Q: What does r2SCAN give for Cr2S2O9 (Fdd2)?
A: The magnetic moment per atom is 0.15 Bohr magnetons per atom.

Q: What does PBE give for GaInPSb (Pmm2) (under biaxial strain of +2% in the (001) plane, other dimensions fixed)?
A: The lowest zone-centre optic mode frequency (negative when imaginary) is 59.01 1/cm.

Measurements on La2O3 (A-type, P-3m1) find a formation enthalpy of -1793.7 kJ/mol, or -3.7181 eV/atom (298 K).
Task: estimate the r2SCAN result for lanthanum(III) oxide (P6/mmm).
Answer: formation enthalpy -3.50 eV atom⁻¹

Experiment gives CoSi2 (Fm-3m) a volume of 12.87 Å³/atom (diffraction).
Q: What does PET-OMAD-S (machine-learned potential) give for CaF2-type cobalt disilicide?
A: The volume per atom is 12.5 Å^3/atom.

As measured, unstrained CaMgSi (Pnma) has a band gap of 0.26 eV (photoemission).
Q: What does HSE06 give for calcium magnesium silicide (P4/nmm) (constrained to the BaMgSi lattice)?
A: The computed bandgap energy is 0.43 eV.

When unstrained YCo5 (P6/mmm) is measured, the ordered moment is 1.72 μB (for Co, polarized neutron diffraction).
Task: estimate the PBEsol result for CaCu5-type YCo5 (biaxially strained by -1.5% in the (0001) plane).
Answer: average DOS within approximately ±0.2 eV of the Fermi level 1.543 states/eV per atom, electron spin polarization in an energy window around E_F -74.54 %, largest on-site spin moment 1.439 Bohr magnetons, elastic strain energy 4.949 meV atom⁻¹ and average in-plane normal stress (+ tensile, − compressive) -4.361 GPa

When CoPt (P4/mmm) is measured, the band gap is 0 eV (metallic, no gap).
Task: estimate the PW91 result for CoPt (Pm-3m).
Answer: computed bandgap energy 0.00 eV

As measured, PdFe (P4/mmm) has an ordered moment of 2.9 μB (for Fe, neutron diffraction).
Task: estimate the r2SCAN result for PdFe (Pm-3m) (remark: not the ground state).
Answer: average DOS within approximately ±0.2 eV of the Fermi level 1.079 states/eV per atom, average electron speed at the Fermi level 3.598 10⁵ m/s, electron spin polarization in an energy window around E_F -73.17 % and largest on-site spin moment 3.235 Bohr magnetons